Computed values

With revPBE+D3, we obtain for perovskite potassium copper fluoride [I4/mcm] an average volume per atom of 14.1 Å3/atom. In experiments on it, the volume is 13.49 Å³/atom (diffraction). With HSEsol, we obtain for D8₈ Mn₅Si₃ a magnetic moment of 1.94 μB/atom. With r²SCAN0, we obtain for AlGeNa [P4/nmm] an average volume per atom of 20.9 Å3/atom. Measurements on it find a volume of 21.46 Å³/atom (diffraction). Calculations on KTP-type potassium titanyl arsenate with r²SCAN+D3 yield an ε∞ of 3.52. Calculations on L21 HfInPd₂ with AM05 yield a magnetic moment of 0.00 μB/atom. Calculations on EuKPSe₄ [P2₁/m] with r²SCAN+D4 yield a theoretical lowest direct bandgap of 0.19 eV. As measured, EuKPSe4 (P21/m) has a band gap of 1.88 eV. With r²SCAN+D4, we obtain for monoclinic zinc diarsenide a ΔEf of -0.21 eV atom⁻¹. When it is measured, the formation enthalpy is -10 kcal/mol (298 K). With r²SCAN+rVV10, with HSE06's ε∞, we obtain for green phase BaCuO₅Tm₂ a static dielectric constant κ of 15.9. Experimentally, it has a static permittivity of 12.8 (ceramic, at 9.77 GHz). Calculations on molybdenum borocarbide (Mo₂BC) [Cmcm] with PBE yield a ΔEf of -0.27 eV atom⁻¹. With r²SCANh, we obtain for ZrSiO4 [I41/amd] a ΔEf of -3.46 eV atom⁻¹. Experiment gives ZrSiO4 (I41/amd) a formation enthalpy of -2033.4 kJ/mol (zircon, 298 K). With r²SCAN, we obtain for alpha-SnS [Pnma] (on the r2SCAN+rVV10 structure) (remark: of the electrons alone, at long wavelengths) a n of 3.53 and a birefringence δ of 0.279. When SnS (Pnma) is measured, the refractive index is 3.6 (single crystal, doped, infrared reflectivity). Calculations on alpha-anhydrous borax with r²SCAN+rVV10 yield a theoretical lowest direct bandgap of 5.20 eV.